Computed values

In experiments on unstrained NbS2 (3-layer polytype, R3m), the highest zone-centre phonon is 450 cm⁻¹ (Raman spectroscopy).
Task: estimate the rVV10 result for 3R-NbS2 (space group R3m) (+1.5% shear strain between [11-20] and [0001]) (remark: without LO-TO splitting).
Answer: top optical phonon 370 cm⁻¹

Q: What does r²SCAN give for ordered Si0.5Ge0.3Sn0.2 (space group #160) (under 1 GPa)?
A: The lowest optical phonon at the zone centre (negative if imaginary) is 42.31 cm⁻¹.

Q: What does HSE give for the lanthanum iron antimonide La3FeSb (space group #99)?
A: The volume is 28.9 Å³ per atom.

Task: estimate the PET-OMat-S (machine-learned potential) result for Cu2Ge4SbAs5 (space group #8).
Answer: bulk modulus 57 GPa

Q: What does r²SCAN give for cubic titanium(IV) sulfide (space group #227)?
A: The shear modulus (Hill average) is 34.25 GPa, the Young's modulus (Hill average) is 84.91 GPa, the elastic constant C11 is 87.29 GPa, the elastic constant C12 is 37.85 GPa, the elastic constant C44 is 42.62 GPa and the Poisson's ratio (Hill average) is 0.239.

Q: What does LDA give for Lu2TeSeH2 (space group #187) (1/1 superlattice)?
A: The hole mass (harmonic mean over directions) is 0.139 m_e, the shear modulus (Hill average) is 75.49 GPa, the Young's modulus (Hill average) is 178.9 GPa, the elastic constant C11 is 186.4 GPa, the elastic constant C12 is 48.32 GPa and the elastic constant C13 is 47.02 GPa.

Q: What does GGA-PBEsol give for MgNiIn intermetallic (space group #107)?
A: The resistivity times mean free path, ρλ (mean over directions) is 11.83 10⁻¹⁶ Ω m², the resistivity times mean free path, ρλ (in the basal plane) is 10.30 10⁻¹⁶ Ω m², the resistivity times mean free path, ρλ (along c) is 16.80 10⁻¹⁶ Ω m², the Poisson's ratio (Hill average) is 0.308, the longitudinal speed of sound in a polycrystal is 4.322 km/s and the transverse speed of sound in a polycrystal is 2.275 km/s.

Task: estimate the HSE result for the strontium calcium indium arsenide Sr2CaIn2As4 (space group #12).
Answer: volume 29.6 Å³ per atom

Task: estimate the GGA-PBEsol result for ordered In0.5Ga0.5Se (space group #31).
Answer: mean electron mass 0.17 electron masses

Q: What does r²SCAN give for Cu3AsSe2S2 (space group #35)?
A: The density is 5.120 g/cm³, the mean distance to the nearest neighbour is 2.304 Å, the lattice constant a is 7.579 Å, the lattice constant b is 7.693 Å, the lattice constant c is 5.424 Å and the mean distance from S to its 4 nearest neighbours is 2.282 Å.

Task: estimate the GAM result for Zr2SSe2Te (space group #8) (remark: doubtful: it includes the strain energy of another functional's geometry).
Answer: energy of formation -0.82 eV per atom

Experimentally, RbO (Immm) has a highest zone-centre phonon of 782 cm⁻¹ (powder, Raman).
Q: What does PET-OMAD-S (machine-learned potential) give for RbO (space group Immm) (remark: without LO-TO splitting)?
A: The top optical phonon is 831 cm⁻¹.

Task: estimate the rev-vdW-DF2 result for the magnesium zinc mercury oxide MgZnHgO3 (space group #10) ([001] axis strained by +2%, remaining dimensions unchanged).
Answer: calculated smallest direct gap 0.985 eV

Task: estimate the optB88-vdW result for the tin silicide SnSi2 (space group #74) ((001) plane strained biaxially by -1.5%).
Answer: density of states within about 0.2 eV of the Fermi level 0.133 states/eV per atom

Task: estimate the WC result for the magnesium gallium oxide Mg3Ga2O6 (space group #160) ((0001) plane strained biaxially by -0.8%).
Answer: calculated band gap 2.67 eV

Q: What does LDA give for Sr3BrCl5 (space group Amm2) (remark: doubtful: it includes the strain energy of another functional's geometry)?
A: The energy of formation is -2.64 eV per atom.

Task: estimate the HSE result for ScAgSe2 (space group P3m1) (on the lattice of ScAgS2).
Answer: mean distance to the nearest neighbour 2.517 Å and mean distance from the Se site to its first shell of neighbours 2.603 Å

Experiment gives AgAlS2 (I-42d) a band gap of 3.13 eV (single crystal, room-temperature gap).
Q: What does DSH give for silver aluminum disulfide (space group #194)?
A: The calculated smallest direct gap is 3.175 eV.

Q: What does r2SCAN+SOC give for Pd3PtAg2S6 (space group P-3m1)?
A: The volume is 18.6 Å³ per atom.

Q: What does HSE give for Pb2SeTe (space group P4/nmm) (+1.6% biaxial strain in the (001) plane)?
A: The volume is 33.0 Å³ per atom.

Task: estimate the HSE result for MgTiGa2 intermetallic (space group #123) (+0.8% uniaxial strain parallel to [001]).
Answer: density of states within about 0.2 eV of the Fermi level 0.278 states/eV per atom, mean Fermi velocity 6.926 10⁵ m/s, energy relative to the unstrained cell 0.476 meV/atom and uniaxial stress, positive in tension 1.136 GPa

Q: What does HSE give for CaGa3Al intermetallic (space group #107) (under 8 GPa)?
A: The calculated band gap is 0.00 eV.

Q: What does HSE give for InCu2Bi intermetallic (space group #59)?
A: The density of states within about 0.2 eV of the Fermi level is 0.282 states/eV per atom.

Q: What does PET-OMat-S (machine-learned potential) give for TiVGe (space group I4/mmm)?
A: The volume is 15.2 Å³ per atom.